Simulation summary

## Mg2Cd5S5Se2 (space group #160)
HISS results
calculated smallest direct gap: 1.784 eV

## RbLiPtF6 (space group #163)
HSE06 results
remark: doubtful
mean electron mass: 5.95 m_e

## MgInF5 (space group C2/c)
HSE06 results
volume: 13 Å³/atom

## Pb2CoO2Cl2 (space group #139)
r²SCAN+rVV10 results
density of states within about 0.2 eV of the Fermi level: 0.083 states/eV per atom
spin polarisation near the Fermi level: -33.80 %
largest spin moment on one atom: 2.576 μB

## indium beta-alumina (InAl11O17), +2% biaxial strain in the (10-10) plane
r²SCAN results
remark: without LO-TO splitting
top optical phonon: 951 cm-1

## HfSnGe2O8 (space group C2/m)
r²SCAN results
lattice constant a: 9.233 Å
lattice constant b: 6.095 Å
lattice constant c: 4.613 Å
density: 7.299 g/cm³
mean distance to the nearest neighbour: 1.927 Å
β of the conventional cell: 90.94 °

## Ta2VFe3 (space group #166)
GGA-PBEsol results
net moment: 0.3 μB/atom

## Au2ScInS4 (space group #17)
r²SCAN results
calculated smallest direct gap: 1.483 eV

## SrAu3Al2 (space group P6/mmm)
MS-PBEl results
energy of formation: -0.7 eV/atom

## MnB (space group Cmcm), +1% biaxial strain in the (001) plane
HSE06 results
net moment: 1.3 μB/atom
lab value: unstrained MnB (Cmcm): saturation moment per atom 0.77 μB (10 K, vibrating-sample magnetometry)

## Co3Pd5 (space group P4/mmm), +1.5% biaxial strain in the (001) plane
LDA results
volume: 13 Å³/atom

## CsCl-type PdIn, +3.6% biaxial strain in the (110) plane
GGA-PBEsol results
remark: doubtful
mean Fermi velocity: 9.846 10⁵ m/s

## InB3N3P (space group #38)
GFN1-xTB (tight binding) results
density of states within about 0.2 eV of the Fermi level: 0.334 states/eV per atom

## LuTi2Ir2 (space group #139)
HSE06 results
density of states within about 0.2 eV of the Fermi level: 0.734 states/eV per atom

## ordered CsZnSb0.5P0.5 (space group #187)
AM05 results
remark: doubtful: it includes the strain energy of another functional's geometry
energy of formation: -0.3 eV/atom

## KSmO2 (space group #166), +2.25% uniaxial strain along [11-20]
GGA-PBEsol results
net moment: 1.2 μB/atom